Within GGA-PBE, chalcopyrite AgAlSe2 [No. 122] (ε_biax = -3% in the (110) plane) is found to have a lattice parameter along the a axis of 6.030 Å, a lattice constant c of 10.79 Å, a calculated density of 4.965 g/cm³, an average nearest-neighbor distance ⟨d_NN⟩ of 2.457 Å, a d_min(Al–first shell) of 2.396 Å and a longest Al–X distance (X = first-shell neighbor) of 2.414 Å. Measurements on unstrained AgAlSe2 (I-42d) find a = 5.968 Å. Measurements on unstrained AgAlSe2 (chalcopyrite, I-42d) find a density of 5.07 g/cm³ (X-ray).

Ge2Sb2S5 [No. 8] (ε_[001] = -0.8%, uniaxial) was studied in GGA-PBEsol (remark: doubtful: the gap is so narrow that the bands may be crossed or inverted), where its calculated energy gap equals 0.04 eV.

Within GGA-PBE, Ba2ZnB6O12 [No. 148] is found to have a volume of 12.0 A^3/atom. Measurements on Ba2ZnB6O12 (P-1) find a volume of 12.31 Å³/atom (diffraction).

Al5NP3As [No. 44] was studied in r2SCAN+D3(BJ), where its formation energy equals -0.71 eV atom⁻¹.

Co7NiSi8 [No. 146] was studied in rSCAN, where its calculated energy gap equals 0.00 eV.

Within GGA-PBEsol, CoNiAl2 [No. 65] (ε_biax = -0.5% in the (001) plane) is found to have a longest Al–X distance (X = first-shell neighbor) of 2.890 Å and a strain along the (001) plane normal of 0.600 %.

Within GGA-PBEsol, Ge2Bi2Se5 [Cm] is found to have a volume of 26.5 A^3/atom.

glaserite-type K3NaCr2O8 (ε_[0001] = -3%, uniaxial) was studied in GGA-PBE (remark: without LO-TO splitting), where its highest Γ-point phonon frequency equals 971 cm-1. Experiment gives unstrained K3NaCr2O8 (P-3m1) a highest zone-centre phonon of 943.5 cm⁻¹ (powder, 297 K, infrared absorption).

Within GGA-PBE, Sc2GaAlO6 [No. 8] (at the lattice parameters of In2GaAlO6) is found to have an average nearest-neighbor distance ⟨d_NN⟩ of 1.928 Å and a mean radius of the first coordination shell around the scandium site of 2.097 Å.

Within GGA-PBE, PbCdSeTe [No. 25] is found to have a volume of 38.5 A^3/atom.

BaSrTi2O6 [No. 99] was studied in GGA-PBE, where its volume equals 12.8 A^3/atom.

Ga2PSb [No. 115] (ordered P-4m2 structure with 17% unlike-atom pairs) was studied in SevenNet-0 (machine-learned potential), where its energy relative to the P-4m2 ordering with 33% unlike pairs equals -1.272 meV per atom.

Ge2SbBiTe5 [P3m1] was studied in rVV10, where its formation energy equals -0.13 eV atom⁻¹.

Within GGA-PBEsol, SiSn [Pmm2] is found to have a volume of 26.7 A^3/atom.

Within DFT-LDA, Cu2SeBr2 [Pmmm] (at 2 GPa) is found to have a volume of 22.7 A^3/atom.

Within GGA-PBE, Ni2ZnGa [Pmm2] (+0.75% uniaxial strain along [001]) is found to have a D(E) averaged from about 0.4 eV below to about 0.4 eV above E_F of 0.521 states/eV per atom, an E_strain of -0.001 meV per atom and an applied uniaxial stress (σ > 0 for tension) of 0.007 GPa.

Within r²SCAN, R8 Sn is found to have an elastic tensor component C33 of 60.68 GPa, an elastic tensor component C44 of 25.55 GPa, a ν_H of 0.242, a Vickers hardness (empirical model) of 3.753 GPa, a polycrystalline longitudinal sound velocity of 3.412 km s⁻¹ and a transverse elastic wave velocity in the polycrystal of 1.992 km s⁻¹. Experiment gives Sn (I41/amd) a Poisson's ratio of 0.36, a Vickers hardness of 7 kgf/mm² (microhardness), a longitudinal speed of sound of 3380 m/s, or 3.38 km/s (293 K) and a transverse speed of sound of 1609 m/s, or 1.609 km/s.

Within r²SCAN, Cs2HgGeCl6 [Amm2] (+1.5% uniaxial strain along [001]) (remark: doubtful: the gap is so narrow that the bands may be crossed or inverted) is found to have a calculated energy gap of 0.12 eV.

Within GGA-PBE, BaSrGe2O6 [No. 123] is found to have a calculated density of 6.475 g/cm³, an average nearest-neighbor distance ⟨d_NN⟩ of 2.103 Å, a lattice parameter along the a axis of 3.911 Å, a lattice constant c of 7.815 Å and an average of the 6 shortest interatomic distances from the Ge site of 1.955 Å.

B1 SrTe was studied in GGA-PBE, where its volume equals 37.7 A^3/atom.

KPbIClBr [No. 47] was studied in PET-MAD-S 1.6 (machine-learned potential), where its bulk modulus K equals 20 GPa.

TiVO4 [Pmn21] (+0.5% biaxial strain in the (001) plane) was studied in GGA-PBE, where its magnetic moment per atom equals 0.17 μB per atom.

In3Al2BN6 [No. 157] (ε_[0001] = +0.5%, uniaxial) was studied in GGA-PBE (remark: without LO-TO splitting), where its highest Γ-point phonon frequency equals 880 cm-1.

Within GGA-PBEsol, InGa5N6 [No. 8] (ε_[100] = +3%, uniaxial) is found to have a calculated energy gap of 1.07 eV.

Within GGA-PBEsol, In4SeS3 [No. 6] is found to have a volume of 23.8 A^3/atom.

A two-dimensional crystal of Sn3Se5S was studied in HSE03, where its calculated energy gap equals 1.35 eV.

In5N2P3 [No. 8] (ε_biax = -3% in the (11-20) plane) was studied in BLYP, where its D(E) averaged from about 0.2 eV below to about 0.2 eV above E_F equals 0.068 states/eV per atom.

SiO2 [P6222] (+1% biaxial strain in the (11-20) plane) was studied in non-SCC DFTB (tight binding), where its E_strain equals 1.768 meV per atom and its direction-averaged in-plane stress σ_ip (positive for tension) equals 2.187 GPa.

AlSb was studied in SevenNet-0 (machine-learned potential), where its volume equals 30.2 A^3/atom. In experiments on it, the volume is 28.86 Å³/atom (diffraction).

CoNi3O4 [No. 10] (ε_[100] = +0.75%, uniaxial) was studied in PBE+U, where its largest on-site spin moment equals 2.618 μB.

Within revPBE, Co3PtNi3 [R3m] (remark: doubtful: it includes the strain energy of another functional's geometry) is found to have a formation energy of 0.07 eV atom⁻¹.

Within rev-vdW-DF2, Sc10Ge3Si3 [No. 189] is found to have a D(E) averaged from about 0.4 eV below to about 0.4 eV above E_F of 0.687 states/eV per atom.